DFT results

Formula, Space group, Case, experiment, Theory, Remark, Result
cubic LiMgPtSn, F4̄3m, -, a = 6.368 Å (powder X-ray diffraction), DFT (r2SCAN), -, a-axis lattice constant 6.433 Å
hexagonal close-packed La, -, "(0001)-oriented surface, 18.2 Å film", -, PBE+D3(BJ), doubtful: it includes the strain energy of another functional's geometry, specific surface energy 0.94 J m-2
Li3Ga2AlO6, C2/m, "(010) surface, 8.6 Å film", -, DFT (PBEsol), -, calculated lowest direct band-gap energy E_dir 2.710 eV
Ti2CN, R-3m, "(11-20) surface, 4.5 Å film", -, DFT-LDA, doubtful: it includes the strain energy of another functional's geometry, specific surface energy 3.98 J m-2
zinc-blende SiGe, F-43m, -, -, PET-OMat-S (machine-learned potential), -, E_f 0.03 eV per atom
orthorhombic Ag₂Mg, Immm, -, -, DFT-LDA, -, a-axis lattice constant 3.074 Å; length of lattice vector b 3.658 Å; c-axis lattice parameter 8.842 Å
orthorhombic AuIn₄, Ccce, "(110)-oriented surface, 8.5 Å film", -, DFT (r2SCAN), -, calculated energy gap 0.00 eV
monoclinic C₆Si₅Sn, Cm, -, -, DFT (PBEsol), -, a-axis lattice constant 16.45 Å; length of lattice vector b 3.158 Å; c-axis lattice parameter 5.480 Å
orthorhombic In₃P₂Sb, Imm2, "(010)-oriented surface, 12.9 Å film", -, DFT (PBEsol), -, E_vac − E_CBM 4.14 eV
cubic ordered Mg₀.₅Zn₀.₅Al₂O₄, F4̄3m, -, -, r2SCAN+D3(BJ)-ATM, -, average volume per atom 9.4 Å^3/atom
β-NOTa, -, -, -, DFT (PBEsol), doubtful: it includes the strain energy of another functional's geometry, E_f -2.06 eV per atom
LuScTaNbO8, P2, -, -, DFT (PBEsol), -, conduction-band effective mass 2.62 m_0
CdI2-type Br₂Mg, P3̄m1, "two-dimensional structure, 3 layers", -, PET-OMat-S+D3(BJ) (machine-learned potential), -, cleavage energy E_cl 0.21 J m-2
chalcopyrite AlCuSe₂, I4̄2d, "(110)-oriented surface, 10.0 Å film", -, r2SCAN0, -, E_vac − E_CBM 3.65 eV
cubic Ag, Fm3̄m, -, -, MS2, -, density of states N(E) averaged over approximately E_F ± 0.4 eV 0.311 states/eV per atom
monoclinic CdMgO₆Zn₄, Cm, "neutral Va_Zn (site 1 of 4), 36-atom cell", -, PW91, -, total magnetization of the cell 1.985 μ_B; maximum spin magnetic moment on a single atom 0.311 μ_B
Al3P2As, -, "(100) film, about 8 Å thick ({110} on the underlying cubic axes), with Sb for the outermost As", -, DFT (PBE), -, E_vac − E_CBM 4.20 eV
orthorhombic O₄SiZn₂, Pbam, "(010)-oriented surface, 4.7 Å film", -, DFT (PBEsol), -, specific surface energy 1.08 J m-2
Cu3Au-type Pt₃V, -, -, "saturation moment per atom = 0.025 μB (4.2 K, high-field magnetization to 150 kOe)", DFT (PBEsol), -, net spin moment 0.31 μB/atom
orthorhombic Nb₂O₅, Pmmn, "(010)-oriented surface, 6.4 Å film", Nb2O5 (phase not stated): ionisation energy = 7.79 eV, DFT-LDA, -, ionization energy 6.01 eV
monoclinic AlAs₂In₂P, Cm, "neutral P_As (next to 2 Al and 2 In), 36-atom cell", -, PBE0, -, calculated maximum gap around the Fermi energy 2.098 eV; calculated HOMO-LUMO energy gap ΔE_HL 2.098 eV
cubic AsCu₆Pt, Fm3̄m, "Pd_Pt, 1 in 4", -, PET-OMat-S (machine-learned potential), -, substitutional energy 0.20 eV
cubic PtSe₂, Pa3̄, -, -, MACE-MPA-0 (machine-learned potential), -, E_f -0.22 eV per atom
GaAlAs2, P3m1, "neutral Al vacancy (site 2 of 3), 48-atom cell", -, DFT (PBE), "doubtful: the moment doesn't fit the electron count, so bands are partly filled on this k-mesh", total magnetization of the cell 0.807 μ_B; maximum spin magnetic moment on a single atom 0.132 μ_B
monoclinic MoNbS₄, Cm, "two-dimensional structure, 2 layers", -, PBE+D3(BJ), -, E_vac − E_F 6.03 eV
tetragonal ordered Ti₀.₇₅Zr₀.₂₅O₂, P4̄2m, -, -, DFT (PBEsol), -, crystallographic density D_x 5.009 g/cm^3; average nearest-neighbor distance 1.906 Å; a-axis lattice constant 4.847 Å; c-axis lattice parameter 5.120 Å; average bond length from Ti to its 4 closest atoms 1.900 Å
α-MnO₄S, -, "neutral Sᵢ, 36-atom cell, from the pure elements", -, DFT (PBE), -, formation energy E_f 3.12 eV
β-GaS, P6₃/mmc, "two-dimensional structure, 1 layer", GaS (P63/mmc): ionisation energy = 6.5 eV (ultraviolet photoemission in ultrahigh vacuum), PBE+D3(BJ), -, ionization energy 6.26 eV
AuCu3-type YSn3, Pm-3m, "(111) surface, 8.1 Å film", -, DFT (PBEsol), -, average nearest-neighbor distance 3.176 Å; vertical distance between the film's topmost and bottommost nuclei 5.558 Å; smallest interatomic separation 3.102 Å
orthorhombic O₄TiW, Pmma, "(100)-oriented surface, 7.9 Å film", -, SevenNet-l3i5 (machine-learned potential), -, specific surface energy 0.66 J m-2
orthorhombic HfN₃Zr₂, Immm, -, -, SevenNet-l3i5 (machine-learned potential), -, "isotropic shear modulus μ (Hill approximation) 122.9 GPa; E_VRH 316.9 GPa; Poisson's ratio (Voigt–Reuss–Hill average) 0.289; speed of sound (longitudinal, polycrystalline) 6.695 km/s; polycrystalline shear wave velocity 3.644 km/s; Debye temperature from elastic constants 527.9 K"
ZrNCl, R-3m, "O substituting for Cl, 1 in 8", undoped ZrNCl (R-3m): band gap = 2.5 eV, PBE+D3(BJ), -, calculated maximum gap around the Fermi energy 2.058 eV; calculated HOMO-LUMO energy gap ΔE_HL 0.000 eV